Simulation summary

| Crystal | Symmetry | System | Theory | Atomic volume [Å^3/atom] | lab value |
|---|---|---|---|---|---|
| Sr3MgGeP4 | P21/c | - | r2SCAN | 26.0 | - |
| RuV$_2$O$_6$ | #2 | - | r²SCAN+U | 11.8 | - |
| AgPtAuO$_2$ | #36 | - | r2SCAN | 13.5 | - |
| FeSc$_2$Te$_4$ | #12 | - | r²SCAN+rVV10 | 26.7 | - |
| Nd$_2$Pd$_3$Sb$_4$ | #99 | - | r²SCAN+rVV10 | 23.2 | - |
| Ba$_2$BeP$_2$ | #72 | - | r2SCAN | 26.9 | - |
| CoGeNS$_2$ | #194 | - | r²SCAN+rVV10 | 13.7 | - |
| CaHf$_5$Sn$_3$ | #139 | treated as non-magnetic | r2SCAN | 23.9 | - |
| Ca$_2$CuSe$_3$ | #156 | - | r2SCAN | 24.0 | - |
| MoSi$_2$O$_7$ | #4 | - | r²SCAN+rVV10 | 12.8 | - |
| MgMoCo | #40 | - | r2SCAN | 16.2 | - |
| Y$_2$Ti$_2$O$_7$ | #4 | - | r2SCAN | 11.7 | Y2Ti2O7 (Fd-3m): volume = 11.70 Å³/atom (293 K, diffraction) |
| Cr2SiBi | P-6m2 | - | r²SCAN+rVV10 | 19.0 | - |
| MgGeSb$_2$ | #122 | - | r²SCAN+rVV10 | 31.0 | - |
| FrK2As | Fm-3m | - | r2SCAN | 36.7 | - |
| suredaite (PbSnS$_3$) | - | - | r²SCAN+rVV10 | 23.5 | - |
| LiHf$_4$B$_6$ | #187 | - | r2SCAN | 12.2 | - |
| CoTi2WN5 | P-1 | - | r2SCAN | 10.5 | - |
| La$_2$Ni$_2$Te$_5$ | #5 | - | r²SCAN+rVV10 | 26.5 | - |
| MnCoB | #69 | - | r2SCAN | 9.1 | - |
| LaSc$_2$Ge$_3$ | #14 | - | r2SCAN | 22.0 | - |
| VO2(B) | C2/m | - | r²SCAN+U | 11.4 | volume = 11.42 Å³/atom (diffraction) |
| MgCu2-type YNi$_2$ | - | - | r2SCAN | 15.1 | volume = 15.36 Å³/atom (diffraction) |
| Mn$_2$IrAl | #31 | - | r2SCAN | 13.9 | - |
| ScTi2C2N | I4/mmm | - | r2SCAN | 10.6 | - |
| Sr$_2$IrSiSe$_6$ | #2 | - | r2SCAN | 25.9 | - |
| Nb$_2$InSn | #44 | - | r2SCAN | 20.5 | - |
| Fe$_5$N | #51 | - | r2SCAN | 11.0 | - |
| Fe$_6$CSb$_2$ | #164 | - | r2SCAN | 13.1 | - |
| LiB2C5N | Pnma | - | SCAN | 8.8 | - |
| ScB$_3$S$_6$ | #188 | - | r²SCAN+rVV10 | 22.4 | - |
| Mg2TaO4 | P1 | no spin | r2SCAN | 11.3 | - |